Task: estimate the DFT-LDA result for zincblende SrO.
Answer: energy relative to the rocksalt structure 219.7 meV/atom

Q: What does DFT (PBE) give for CdCu$_2$SiO$_4$ (P$\bar{3}$m1) (keeping the Cu$_2$ZnSiO$_4$ lattice)?
A: The theoretical band gap is 0.00 eV.

Q: What does PET-OMAD-S (machine-learned potential) give for MoNbSe$_2$S$_2$ (P3m1) (P3m1 configuration, 20% heteroatomic pairs) (remark: doubtful: it includes the strain energy of another functional's geometry)?
A: The energy of formation is -0.92 eV/atom.

Task: estimate the AM05 result for NbZrCN (P4/mmm).
Answer: volume 11.4 Å³/atom

Q: What does SevenNet-l3i5 (machine-learned potential) give for cubic NiRbF$_3$ (Pm$\bar{3}$m)?
A: The volume is 14.1 Å³/atom.
Measurements on NiRbF3 (P63/mmc) find a volume of 14.09 Å³/atom (diffraction).

Task: estimate the DFT (PBE) result for Mg2CdZnSe4 (Pm) (+2% uniaxial strain along [100], other dimensions held).
Answer: mean distance to the nearest neighbour 2.570 Å, shortest distance from Se to its first shell of neighbours 2.517 Å and longest distance from Se to its first shell of neighbours 2.710 Å

Task: estimate the DFT (PBE) result for Mo4GaS8 (F-43m) (remark: doubtful).
Answer: density of states within about 0.4 eV of the Fermi level 0.370 states/eV per atom

Task: estimate the DFT-LDA result for the Fe-Co-Ni compound Fe$_2$CoNi (Pmmm) ((001)-plane biaxial strain: -2%).
Answer: density of states within about 0.2 eV of the Fermi level 1.620 states/eV per atom, mean Fermi velocity 2.052 10⁵ m/s, spin polarisation near the Fermi level 29.42 %, largest spin moment on one atom 1.576 μB and mean in-plane stress, positive in tension -11.52 GPa

Task: estimate the optB88-vdW result for Sn$_5$S$_2$SeTe$_2$ (I4mm) (keeping the Pb$_5$S$_2$SeTe$_2$ lattice).
Answer: mean electron mass 0.62 m_e

Task: estimate the LAK result for Zr$_3$AlN (zirconium aluminum nitride) (Cmcm) ((001)-plane biaxial strain: -1.5%).
Answer: density of states within about 0.2 eV of the Fermi level 0.477 states/eV per atom, energy relative to the unstrained cell 7.344 meV/atom and mean in-plane stress, positive in tension -4.508 GPa

Q: What does PBE+U give for CsKCrF$_5$ (cesium potassium chromium fluoride) (Cmcm)?
A: The energy of formation is -3.04 eV/atom.

Task: estimate the EAM (force field) result for the Co-Cu-Al compound CoCuAl$_2$ (P$\bar{6}$m2) (remark: doubtful: it relaxed to a cell whose proportions differ from the given one's by over 8%).
Answer: bulk modulus 78 GPa

Q: What does PBE+D3(BJ) give for In$_3$GaTe$_4$ (indium gallium telluride) (P3m1) ((0001)-plane biaxial strain: -3%)?
A: The theoretical smallest direct gap is 0.697 eV.

Q: What does SevenNet-0 (machine-learned potential) give for TiIr3O8 (Cmmm) (+1% uniaxial strain along [001])?
A: The energy relative to the unstrained cell is 0.688 meV/atom and the uniaxial stress, positive in tension is 2.014 GPa.

Q: What does DFT (PBE) give for Ta$_2$NbWC$_4$ (tantalum niobium tungsten carbide) (P$\bar{6}$m2)?
A: The volume is 11.3 Å³/atom.

Q: What does PBE+D3(BJ) give for PbAl2SnO6 (P-3m1)?
A: The density is 6.462 g/cm³, the mean distance to the nearest neighbour is 1.945 Å, the lattice constant a is 3.425 Å, the lattice constant c is 12.03 Å and the mean distance from the Sn site to its 6 nearest neighbours is 2.144 Å.

Task: estimate the DFT-LDA result for 2H-SnS2 (P-3m1).
Answer: theoretical smallest direct gap 1.449 eV
In the lab, SnS2 (P-3m1) shows a smallest direct gap of 2.88 eV (CdI2 type, single crystal, forbidden direct transitions, optical absorption).

Q: What does PBE+D3(BJ) give for demicheleite-(Cl) (BiSCl) (Pnma) (uniaxially strained by +1% along [010])?
A: The energy relative to the unstrained cell is 0.380 meV/atom and the uniaxial stress, positive in tension is 0.544 GPa.

Task: estimate the DFT (PBEsol) result for AuSbSSe (R3m) (under 3 GPa pressure) (remark: doubtful).
Answer: hole mass (harmonic mean over directions) 0.543 m_e

Task: estimate the DFT (PBE) result for TiTaSiGe (Pmm2) (keeping the ZrTiSiGe lattice).
Answer: density of states within about 0.2 eV of the Fermi level 0.538 states/eV per atom

Task: estimate the DFT (PBE) result for ZrGeO$_4$ (Cmmm).
Answer: hole mass (harmonic mean over directions) 1.769 m_e, shear modulus (Hill average) 102.3 GPa, Young's modulus (Hill average) 261.8 GPa, Poisson's ratio (Hill average) 0.280 and longitudinal speed of sound in a polycrystal 7.803 km/s

Task: estimate the PET-OMAD-S (machine-learned potential) result for cubic perovskite TiBaO$_3$ (uniaxially strained by -1.2% along [111]).
Answer: energy relative to the unstrained cell 1.698 meV/atom and uniaxial stress, positive in tension -3.662 GPa

Task: estimate the PBE+U result for VNiP$_2$O$_8$ (P2$_1$/m).
Answer: net moment 0.08 μB/atom

Task: estimate the WC result for Ni$_4$Pd$_3$Ge$_4$Si (I4mm) ((001) biaxial strain, ε$_∥$ = +2%, ε$_⊥$ = 0).
Answer: density of states within about 0.4 eV of the Fermi level 0.455 states/eV per atom, energy relative to the unstrained cell 10.50 meV/atom and mean in-plane stress, positive in tension 5.763 GPa

Q: What does MACE-MPA-0 (machine-learned potential) give for HfZr$_2$SnO$_8$ (hafnium zirconium tin oxide) (P$\bar{4}$m2) (remark: without LO-TO splitting)?
A: The top optical phonon is 640 cm-1.

Q: What does SCAN give for SrPbZrTiO6 (Pmm2) (+3% uniaxial strain along [001])?
A: The theoretical band gap is 2.82 eV.

Q: What does HSE06 hybrid DFT give for Ge$_2$BiSbTe$_5$ (Cm) ((001) biaxial strain, ε$_∥$ = -2.25%, ε$_⊥$ = 0)?
A: The theoretical smallest direct gap is 0.391 eV.

Task: estimate the PBE0@PBE result for rutile GeO2 (P42/mnm) (-1.2% uniaxial strain along [001]).
Answer: theoretical smallest direct gap 4.318 eV
As measured, unstrained GeO2 (rutile, P42/mnm) has a band gap of 4.68 eV (10 K, optical absorption).

Q: What does DFT (PBEsol) give for GaInPAs (Pmm2)?
A: The energy of formation is -0.25 eV/atom.

Task: estimate the SCAN result for GeSc$_2$Se$_2$Te$_2$ (I$\bar{4}$m2) (uniaxially strained by +2.25% along [100]).
Answer: mean electron mass 0.40 m_e

Q: What does GFN1-xTB (tight binding) give for MoWS$_2$Se$_2$ (Pm) (uniaxially strained by +4.5% along [100])?
A: The energy relative to the unstrained cell is 16.07 meV/atom and the uniaxial stress, positive in tension is 6.075 GPa.

Task: estimate the DFT (PBEsol) result for ZnGeN$_2$ (R$\bar{3}$m).
Answer: mean electron mass 0.43 m_e